Computed values

We ran GGA-PBE on thallium gallium ditelluride (P4/mmm) and found that its average volume per atom is 31.7 Å^3/atom. In experiments on TlGaTe2 (I4/mcm), the volume is 30.48 Å³/atom (diffraction).
When KBiSn2O6 (P4/mmm) is calculated with MACE-MPA-0 (machine-learned potential), the elastic constant C44 is 64.74 GPa, the ν_H is 0.278, the polycrystalline longitudinal elastic wave velocity v_l is 5.846 km s⁻¹, the transverse wave speed c_T in a polycrystalline solid is 3.244 km s⁻¹ and the Debye temperature from elastic constants is 449.4 K.
When AgKO (I4/mmm) (applied [110]–[001] shear of +1.5%) is calculated with r2SCAN meta-GGA, the computed bandgap energy is 1.88 eV.
When AlGaInN3 (P4mm) is calculated with rev-vdW-DF2 (remark: doubtful: it includes the strain energy of another functional's geometry), the formation energy per atom is -0.33 eV atom⁻¹.
We ran GGA-PBE on AsBiF12Li2 (P-1) (+0.8% biaxial strain parallel to (001)) and found that its distance from arsenic to the furthest atom in its first coordination sphere is 1.769 Å and its strain perpendicular to the (001) plane is -0.336 %.
When barium selenate (F-43m) (at a pressure of 2.5 GPa) is calculated with GGA-PBEsol, the average volume per atom is 17.3 Å^3/atom. As measured, BaSeO4 (Pnma) at ambient pressure has a volume of 15.65 Å³/atom (diffraction).
We ran GGA-PBEsol on CrMoN2 (P-3m1) (-3% biaxial strain parallel to (10-10)) (remark: doubtful) and found that its near-Fermi-level density of states (DOS, window half-width ≈ 0.2 eV) is 0.658 states/eV per atom and its mean Fermi velocity ⟨v_F⟩ is 4.325 10⁵ m/s.
We ran GGA-PBEsol on As2GeOSi (Cc) and found that its minimum first-shell distance around As is 2.372 Å and its distance from arsenic to the furthest atom in its first coordination sphere is 2.466 Å.
We ran PET-OMAD-S+D3(BJ) (machine-learned potential) on AsClTi (P3m1) (+0.5% biaxial strain parallel to (0001)) and found that its ΔE vs. the undeformed cell is 0.150 meV per atom and its half-trace of the in-plane stress tensor (compression negative) is 0.265 GPa.
When HfO8TiZr2 (Pm) is calculated with MACE-MPA-0 (machine-learned potential), the average volume per atom is 11.7 Å^3/atom.
We ran GGA-PBEsol on GaO4TlZn (R3m) (at a pressure of 1.5 GPa) and found that its effective mass of electrons is 0.13 m0.
We ran GGA-PBE on GeO6Si2 (C222) (under biaxial strain of +1.6% in the (001) plane, other dimensions fixed) and found that its half-trace of the in-plane stress tensor (compression negative) is 3.364 GPa.
When WZ indium(III) phosphide is calculated with GGA-PBEsol, the average volume per atom is 25.3 Å^3/atom. Measurements on InP (F-43m) find a volume of 25.03 Å³/atom (diffraction).
We ran r2SCAN meta-GGA on a nanosheet of Ga4S2SeTe and found that its effective mass of electrons is 0.21 m0.
When SnSiO4 (Pmn21) is calculated with MACE-MPA-0 (machine-learned potential), the average volume per atom is 10.2 Å^3/atom.
When C4Nb2TaTi (P2/m) is calculated with GGA-PBE, the average volume per atom is 11.0 Å^3/atom.
When nickel is calculated with WC, the near-Fermi-level density of states (DOS, window half-width ≈ 0.2 eV) is 1.702 states/eV per atom, the mean Fermi velocity ⟨v_F⟩ is 2.796 10⁵ m/s, the degree of spin polarisation around E_F is -79.09 % and the maximum local spin moment is 0.666 μB. As measured, it has an ordered moment of 0.6 μB (fcc, for Ni, 0 K, neutron diffraction).
We ran GW (G₀W₀@PBE) on AlGaIn2N4 (P3m1) (at a pressure of 12 GPa) and found that its computed bandgap energy is 1.46 eV.
When Br5Cs3Mg (I4/mcm) is calculated with r2SCAN meta-GGA, the formation energy per atom is -2.07 eV atom⁻¹.
We ran r2SCAN+D3(BJ) on Bi5SbSe2Te7 (P3m1) (-0.5% biaxial strain parallel to (0001)) and found that its ΔE vs. the undeformed cell is 0.379 meV per atom and its half-trace of the in-plane stress tensor (compression negative) is -0.371 GPa.
When LaCeH6 (R-3m) is calculated with MACE-MPA-0 (machine-learned potential), the formation energy per atom is -0.61 eV atom⁻¹.
When CuMnO2 (P-1) (with the lattice vectors of NaMnO2) is calculated with GGA-PBE (remark: doubtful: the cells may differ in a second way, such as a distortion that only some of them made, so their differences needn't come from the stated change), the average distance from each atom to its closest neighbor is 1.988 Å and the mean distance between the copper site and the 6 closest atoms is 2.389 Å.
We ran GGA-PBE on ordered Ta0.5Nb0.5Co2 (F-43m) (-0.8% [001] uniaxial strain) and found that its average volume per atom is 12.6 Å^3/atom.
When ordered In0.5Al0.5As (F-43m) (with the lattice vectors of InAlP2) is calculated with GGA-PBEsol, the computed bandgap energy is 0.80 eV.
When calcium titanium oxide (R-3) is calculated with r2SCAN meta-GGA, the static ε_r is 18.1. Measurements on CaTiO3 (phase not stated) find a static permittivity of 170 (ceramic, at 7 GHz).
We ran GGA-PBEsol on Hf2O6Ti (P-3m1) (at a pressure of 20 GPa) and found that its average volume per atom is 9.5 Å^3/atom.
When ordered WS1.2Se0.8 (Cm) (-0.8% biaxial strain parallel to (001)) is calculated with r2SCAN+D3(BJ), the hole eff. mass (directional harmonic avg.) is 0.716 m0, the ΔE vs. the undeformed cell is 1.101 meV per atom and the half-trace of the in-plane stress tensor (compression negative) is -1.120 GPa.
When vacancy-ordered double perovskite cesium hexabromopalladate (Fm-3m) is calculated with PET-MAD-S 1.6+D3(BJ) (machine-learned potential), the average volume per atom is 33.0 Å^3/atom.
We ran GGA-PBEsol on GeSi5 (P3m1) and found that its average volume per atom is 20.6 Å^3/atom.
When CrMnO8V2 (C2/m) is calculated with GGA-PBE, the formation energy per atom is -2.20 eV atom⁻¹.
When S5Se3VW3 (P3m1) (+3% biaxial strain parallel to (0001)) is calculated with HSE06 hybrid DFT, the computed bandgap energy is 0.00 eV.
When ordered Ga0.5Al0.5P (P3m1) is calculated with MS2 (remark: doubtful: the k-points may have missed a band edge, or a crossing of bands), the effective mass of electrons is 0.32 m0.